Computed values

Within DFT-r2SCAN, the potassium copper phosphide K3Cu3P2 (R-3m) is found to have an ε_inf of 6.74, an ε_ionic of 4.21, a n of 2.60, a linear birefringence of 0.499, a reflectance in the transparent region below the gap of 0.197 and an electronic polarisability of 29.0 Å³ per formula unit.

Within r²SCAN and HSE06, the yttrium silver oxide YAg2O4 (C2/c) is found to have an ε_inf of 7.16, an ε_ionic of 6.72, a n of 2.68, a linear birefringence of 0.319, a reflectance in the transparent region below the gap of 0.208 and an electronic polarisability of 14.1 Å³ per formula unit.

Al2MgTeO6 (C2/c) was studied in DFT-r2SCAN, where its ε_inf equals 3.66, its ε_ionic equals 8.19, its n equals 1.91, its linear birefringence equals 0.081, its reflectance in the transparent region below the gap equals 0.098 and its electronic polarisability equals 12.9 Å³ per formula unit.

nickel(II) chromite (I4_1/amd) was studied in DFT-HSE06, where its ε_inf equals 4.69, its n equals 2.16, its linear birefringence equals 0.017, its reflectance in the transparent region below the gap equals 0.135 and its electronic polarisability equals 9.51 Å³ per formula unit.

Within r²SCAN and HSE06, the manganese rhodium sulfide MnRh2S4 (Fd-3m) is found to have an ε_inf of 9.84, an ε_ionic of 0.97, a n of 3.14, a linear birefringence of 0.000, a reflectance in the transparent region below the gap of 0.267 and an electronic polarisability of 22.4 Å³ per formula unit.

Within DFT-HSE06, the lanthanum copper ruthenium oxide La2CuRuO6 (C2/m) is found to have an ε_inf of 5.69, a n of 2.39, a linear birefringence of 0.163, a reflectance in the transparent region below the gap of 0.167 and an electronic polarisability of 18.2 Å³ per formula unit.

When Y2Si2O7 (phase not stated) is measured, the refractive index is 1.738 (at 589 nm, middle principal value). Within DFT-r2SCAN, YDS (Pnma) is found to have an ε_inf of 3.12, an ε_ionic of 6.57, a n of 1.77, a linear birefringence of 0.012, a reflectance in the transparent region below the gap of 0.077 and an electronic polarisability of 13.9 Å³ per formula unit.

Hf2TiPd4Sb4 (I-42m) was studied in DFT-r2SCAN, where its ε_inf equals 18.1, its ε_ionic equals 3.13, its n equals 4.25, its linear birefringence equals 0.099, its reflectance in the transparent region below the gap equals 0.383 and its electronic polarisability equals 49.4 Å³ per formula unit.

AgMgRhF6 (P-31c) was studied in DFT-r2SCAN, where its ε_inf equals 2.82, its ε_ionic equals 2.66, its n equals 1.68, its linear birefringence equals 0.017, its reflectance in the transparent region below the gap equals 0.064 and its electronic polarisability equals 11.2 Å³ per formula unit.

the calcium nickel palladium oxide CaNiPd3O8 (R-3m) was studied in DFT-HSE06, where its ε_inf equals 5.44, its n equals 2.33, its linear birefringence equals 0.900, its reflectance in the transparent region below the gap equals 0.160 and its electronic polarisability equals 24.8 Å³ per formula unit.

Experiment gives MgWO4 (P2/c) a refractive index of 1.988 (at 633 nm, least principal value, prism coupler). Within DFT-HSE06, magnesium tungsten oxide (Pbcn) is found to have an ε_inf of 3.97, a n of 1.99, a linear birefringence of 0.114, a reflectance in the transparent region below the gap of 0.110 and an electronic polarisability of 7.95 Å³ per formula unit.

Within DFT-HSE06, Cu3SiO4 (I-42m) is found to have an ε_inf of 8.15, a n of 2.86, a linear birefringence of 0.502, a reflectance in the transparent region below the gap of 0.232 and an electronic polarisability of 14.8 Å³ per formula unit.

Y2O2(CN2) (P63/mmc) was studied in DFT-HSE06, where its ε_inf equals 3.64, its n equals 1.91, its linear birefringence equals 0.284, its reflectance in the transparent region below the gap equals 0.097 and its electronic polarisability equals 10.9 Å³ per formula unit.

Within r²SCAN and r²SCAN+rVV10, indium(II) telluride (R-3m) is found to have an ε_inf of 8.51, an ε_ionic of 2.22, a n of 2.92, a linear birefringence of 0.073, a reflectance in the transparent region below the gap of 0.240 and an electronic polarisability of 12.3 Å³ per formula unit.

the potassium dysprosium sulfide KDyS2 (R-3m) was studied in DFT-HSE06, where its ε_inf equals 4.37, its n equals 2.09, its linear birefringence equals 0.234, its reflectance in the transparent region below the gap equals 0.125 and its electronic polarisability equals 12.8 Å³ per formula unit.

Within r²SCAN and HSE06, FeCaOS (P6_3mc) is found to have an ε_inf of 5.04, an ε_ionic of 6.11, a n of 2.24, a linear birefringence of 0.289, a reflectance in the transparent region below the gap of 0.147 and an electronic polarisability of 9.32 Å³ per formula unit.